Simulation summary

Within PBEsol, ordered Mg0.5Zn0.5O (Cm) ((010)-plane biaxial strain: -1%) is found to have a lattice constant a of 16.69 Å, a lattice constant b of 3.302 Å, a lattice constant c of 5.108 Å, a density of 4.306 g/cm³, a mean distance to the nearest neighbour of 1.964 Å and a shortest distance from O to its first shell of neighbours of 1.956 Å.
Within r²SCAN, Cu2ZnGeTe4 (I-4) (-1.6% biaxial strain in the (001) plane) is found to have a lattice constant a of 5.925 Å, a lattice constant c of 12.20 Å, a density of 6.011 g/cm³, a mean distance to the nearest neighbour of 2.568 Å, a shortest distance from Zn to its first shell of neighbours of 2.626 Å and a longest distance from Zn to its first shell of neighbours of 2.626 Å. Measurements on unstrained Cu2ZnGeTe4 (stannite, I-42m) find a density of 6.067 g/cm³ (300 K, X-ray).
PtPdTe4 (P21/c) (-2.4% uniaxial strain along [001]) was studied in r²SCAN, where its lattice constant a equals 6.733 Å, its lattice constant b equals 6.722 Å, its lattice constant c equals 6.483 Å, its density equals 9.190 g/cm³, its mean distance to the nearest neighbour equals 2.709 Å and its shortest distance from Te to its first shell of neighbours equals 2.704 Å.
Within r²SCAN, intermetallic Ni3Cu3Sn2 (R3m) (under 1.5 GPa pressure) is found to have a lattice constant a of 4.197 Å, a lattice constant c of 20.66 Å, a density of 9.546 g/cm³, a mean distance to the nearest neighbour of 2.548 Å, a shortest distance from Cu to its first shell of neighbours of 2.532 Å and a longest distance from Cu to its first shell of neighbours of 2.998 Å.
Within PBE+D3(BJ), Pt3SSe3Te2 (P3m1) is found to have a lattice constant a of 3.844 Å, a lattice constant c of 14.62 Å, a density of 9.847 g/cm³, a mean distance to the nearest neighbour of 2.558 Å, a shortest distance from Te to its first shell of neighbours of 2.623 Å and a longest distance from Te to its first shell of neighbours of 2.633 Å.
Within PBE+D3(BJ), ordered In0.75Ga0.25Se0.75S0.25 (P3m1) is found to have a lattice constant a of 3.919 Å, a lattice constant c of 16.42 Å, a density of 5.194 g/cm³, a mean distance to the nearest neighbour of 2.582 Å, a shortest distance from S to its first shell of neighbours of 2.542 Å and a longest distance from S to its first shell of neighbours of 2.542 Å.
Within PBE+D3(BJ), Ga2S2Se (P-3m1) (under 1.5 GPa pressure) is found to have a lattice constant a of 3.660 Å, a lattice constant c of 9.426 Å, a density of 4.292 g/cm³, a longest distance from Ga to its first shell of neighbours of 2.350 Å and a change in volume of -3.547 %.
Within PBEsol, magnesium zinc oxide (Mg2ZnO3) (P-3m1) ((0001)-plane biaxial strain: +1.5%) is found to have a lattice constant a of 3.042 Å, a lattice constant c of 7.250 Å, a density of 4.631 g/cm³, a mean distance to the nearest neighbour of 2.123 Å, a shortest distance from Mg to its first shell of neighbours of 2.114 Å and a longest distance from Mg to its first shell of neighbours of 2.131 Å.
Within PBE, ordered Mg0.25Zn0.75O (Pmm2) ((001)-plane biaxial strain: +1.5%) is found to have a lattice constant a of 3.326 Å, a lattice constant b of 6.635 Å, a lattice constant c of 4.500 Å, a density of 4.756 g/cm³, a mean distance to the nearest neighbour of 1.999 Å and a shortest distance from O to its first shell of neighbours of 1.986 Å.
Within PBE, fcc Ni is found to have a lattice constant a of 3.516 Å, a density of 8.966 g/cm³ and a mean distance to the nearest neighbour of 2.487 Å. As measured, it has a = 3.52 Å (cubic, 300 K) and a density of 8.9 g/cm³ (fibre).
orthorhombic TiNiSi (Pnma) (+1% biaxial strain in the (001) plane) was studied in PBEsol, where its lattice constant a equals 6.152 Å, its lattice constant b equals 3.663 Å, its lattice constant c equals 6.904 Å, its density equals 5.749 g/cm³, its mean distance to the nearest neighbour equals 2.386 Å and its shortest distance from Ni to its first shell of neighbours equals 2.290 Å. In experiments on TiNiSi (Pnma), a = 6.139 Å (powder, Guinier X-ray diffraction, on the paper's own axes).
Within PBE+U, V3NiO4F4 (Ama2) is found to have a lattice constant a of 12.34 Å, a lattice constant b of 6.636 Å and a lattice constant c of 6.679 Å.